Simulation summary

With PET-OMat-S (machine-learned potential), we obtain for ordered BaAs₀.₂₅P₂.₇₅ (space group P1, triclinic) an energy of formation of -0.7 eV per atom.
With DFT (LDA), we obtain for AlN (space group P63/mmc) (remark: without LO-TO splitting) a top optical phonon of 799 cm⁻¹. As measured, AlN (F-43m) has a highest zone-centre phonon of 646 cm⁻¹ (film, infrared spectroscopic ellipsometry).
Calculations on TaIr (space group Cmcm, orthorhombic) with DFT (LDA) yield a density of states within about 0.2 eV of the Fermi level of 0.590 states/eV per atom and a mean Fermi velocity of 4.393 10⁵ m/s.
Calculations on hcp Ir (space group P63/mmc) with DFT-PBEsol yield an elastic constant C33 of 661.9 GPa, an elastic constant C44 of 107.6 GPa, a highest zone-centre vibration of the computed cell of 205.8 cm⁻¹, a Poisson's ratio (Hill average) of 0.319, a longitudinal speed of sound in a polycrystal of 5.163 km/s and a transverse speed of sound in a polycrystal of 2.664 km/s. Experimentally, Ir (Fm-3m) has a longitudinal speed of sound of 5.444 km/s (298 K, quasi-isotropic). Experimentally, Ir (fcc, Fm-3m) has a Poisson's ratio of 0.26 (293 K) and a transverse speed of sound of 3050 m/s, or 3.05 km/s.
With DFT-HSE06, we obtain for Sc₃TiGa₂Co₆ (space group Immm, orthorhombic) a theoretical band gap of 0.0 eV.
With r2SCAN+D3(BJ)-ATM, we obtain for RbAlBrCl5 (space group P1) a mean electronic relative permittivity of 2.426 and a long-wavelength refractive index (mean over directions) of 1.558.
Calculations on CaAg₂ (space group Imma, orthorhombic) (-1.5% biaxial strain in the (010) plane) with MACE-MPA-0 (machine-learned potential) yield an energy relative to the unstrained cell of 3.434 meV/atom and a mean in-plane stress, positive in tension of -1.569 GPa.
With DFT-HSE06, we obtain for CsBe4P3 (space group P4/mmm) a theoretical band gap of 1.5 eV.